Calculated properties

| Compound | Space group | Case | observed | Theory | Volume [Å³ per atom] |
|---|---|---|---|---|---|
| B1 Rh2 Ru1 Sc1 | P4/mmm, No. 123 | - | - | r2SCAN | 13.7 |
| Al2 As2 Ga1 Sb1 | Imm2, No. 44 | ε_biax = +2.4% in the (010) plane | - | r2SCAN+D4 | 25.4 |
| Se1 Zn1 | P3m1, No. 156 | - | Se1 Zn1 (F-43m): volume 22.76 Å³/atom (diffraction) | r2SCAN | 22.7 |
| Cl1 Mg2 N1 | P6_3/mmc, No. 194 | - | - | PBEsol | 13.8 |
| Hg4Zn2S3Se3 | P3m1 | -2.25% biaxial strain in the (0001) plane | - | Stillinger-Weber (force field) | 24.1 |
| NaCl-type SnSe | - | -1.2% uniaxial strain parallel to [110] | unstrained SnSe (Fm-3m): volume 27.27 Å³/atom (diffraction) | HSE12s | 26.8 |
| Mo1 Nb1 Pt1 Ti1 | F-43m, No. 216 | - | - | SevenNet-l3i5 (machine-learned potential) | 16.1 |
| Hf1 In3 Nb2 Ti6 | Cmmm, No. 65 | - | - | r2SCAN | 18.7 |
| As2 Au3 Cs1 Rb2 | R-3m, No. 166 | - | - | LDA | 27.3 |
| Zr3Nb3C4 | C2 | - | - | AM05 | 13.8 |
| TaPd2P2 | P-3m1 | - | - | AM05 | 15.3 |
| Cd2 Mg1 Te4 Zn1 | R3m, No. 160 | - | - | BEEF-vdW | 34.9 |